{"compound": "FeSb3C8N8H20F24", "space_group": "P1", "method": "r2SCAN+rVV10", "E_form [eV atom⁻¹]": -1.22}
{"compound": "Zr7GeMo16O64", "space_group": "C2/m", "method": "rev-vdW-DF2", "E_form [eV atom⁻¹]": -2.40}
{"compound": "Cu3Ti2", "space_group": "I4/mmm", "experiment": "formation enthalpy -46.8 kJ/mol (calorimetry)", "method": "r2SCAN", "E_form [eV atom⁻¹]": -0.10}
{"compound": "BeCsAsO4", "space_group": "Pna2_1", "method": "r2SCAN", "E_form [eV atom⁻¹]": -2.10}
{"compound": "Mg2SmSi2", "space_group": "P4/mmm", "method": "r2SCAN", "E_form [eV atom⁻¹]": -0.47}
{"compound": "CoBa2O4", "space_group": "Pnma", "method": "r2SCAN+U", "E_form [eV atom⁻¹]": -2.26}
{"compound": "CuMn4Ti5", "space_group": "P4/mmm", "method": "r2SCAN", "E_form [eV atom⁻¹]": -0.12}
{"compound": "Tl2S", "space_group": "P-3m1", "experiment": "Tl2S (R-3): formation enthalpy -22.7 kcal/mol (298 K)", "method": "r2SCAN+rVV10", "E_form [eV atom⁻¹]": -0.40}